{"compound": "Na2CdHfSe2Te2", "space_group": "Fmm2", "method": "hybrid DFT (HSE06)", "cell volume per atom [A^3/atom]": 34.7}
{"compound": "Ti₄IrAu", "space_group": "P4/mmm", "method": "PET-OMat-S (machine-learned potential)", "cell volume per atom [A^3/atom]": 16.4}
{"compound": "Pb₂Sb₂O₄BrCl", "space_group": "Amm2", "method": "DFT (LDA)", "cell volume per atom [A^3/atom]": 18.3}
{"compound": "TiRuCoP₂", "space_group": "I4̄m2", "method": "DFT (PBEsol)", "cell volume per atom [A^3/atom]": 12.8}
{"compound": "selenious anhydride", "space_group": "Pmc2₁", "method": "rVV10", "cell volume per atom [A^3/atom]": 14.7, "lab value": "SeO2 (P42/mbc): volume = 14.75 Å³/atom (286 K, diffraction)"}
{"compound": "V4Nb3", "space_group": "I4/mmm", "method": "DFT (r2SCAN)", "cell volume per atom [A^3/atom]": 15.4}
{"compound": "D03-ordered triiron aluminide", "system": "+3.6% biaxial strain in the (111) plane", "method": "PET-OMat-S (machine-learned potential)", "cell volume per atom [A^3/atom]": 12.5}
{"compound": "L12 Cu₃Al", "space_group": "Pm3̄m", "method": "DFT (r2SCAN)", "cell volume per atom [A^3/atom]": 12.1}
{"compound": "BaPdTe", "space_group": "I4₁md", "method": "DFT (r2SCAN)", "cell volume per atom [A^3/atom]": 29.6}
{"compound": "Zn₂SnGeP₄", "space_group": "I4̄", "method": "DFT (PBEsol)", "cell volume per atom [A^3/atom]": 21.0}
{"compound": "CaLuZn₄", "space_group": "F4̄3m", "method": "DFT (r2SCAN)", "cell volume per atom [A^3/atom]": 18.5}
{"compound": "KAs₄O₆Br", "space_group": "P6/mmm", "method": "DFT (r2SCAN)", "cell volume per atom [A^3/atom]": 18.1, "lab value": "volume = 17.91 Å³/atom (diffraction)"}
{"compound": "HfZrW₂V₄Ge₄", "space_group": "I4mm", "method": "DFT (r2SCAN)", "cell volume per atom [A^3/atom]": 15.4}
{"compound": "Mg2ZnO3", "space_group": "P4/nmm", "system": "+1.5% uniaxial strain along [100]", "method": "rigid-ion Morse (force field)", "cell volume per atom [A^3/atom]": 9.4}
{"compound": "dimanganese boride", "space_group": "I4/mcm", "system": "at 8 GPa", "method": "DFT (LDA)", "cell volume per atom [A^3/atom]": 8.2, "lab value": "Mn2B (I4/mcm) at ambient pressure: volume = 9.29 Å³/atom (diffraction)"}
{"compound": "Nb₂ZnC", "space_group": "P6₃/mmc", "system": "+1% biaxial strain in the (10-10) plane", "method": "r2SCAN+rVV10", "cell volume per atom [A^3/atom]": 14.6}
{"compound": "ordered Ge₀.₂Si₀.₈", "space_group": "Imm2", "method": "GFN1-xTB (tight binding)", "cell volume per atom [A^3/atom]": 22.4}
{"compound": "MoP2", "space_group": "Cmc21", "system": "-1% uniaxial strain along [100]", "method": "DFT (r2SCAN)", "cell volume per atom [A^3/atom]": 14.7}
{"compound": "Cs₅CuO₂Te", "space_group": "P4/mmm", "system": "at 1 GPa", "method": "DFT (r2SCAN)", "cell volume per atom [A^3/atom]": 36.1}
{"compound": "LiFeF4", "space_group": "I-4", "method": "HISS", "cell volume per atom [A^3/atom]": 25.1}
{"compound": "In2GaSb3", "space_group": "P3m1", "method": "HSE12", "cell volume per atom [A^3/atom]": 32.7}
{"compound": "rhombohedral elemental antimony", "method": "DFT (LDA)", "cell volume per atom [A^3/atom]": 29.7, "lab value": "volume = 30.14 Å³/atom (diffraction)"}
{"compound": "CaTl2I4", "space_group": "C2/m", "system": "at 1 GPa", "method": "DFT (PBEsol)", "cell volume per atom [A^3/atom]": 36.9}
{"compound": "Hg3SSe2", "space_group": "P3m1", "system": "-1.6% uniaxial strain along [11-20]", "method": "PET-MAD-S 1.6 (machine-learned potential)", "cell volume per atom [A^3/atom]": 28.4}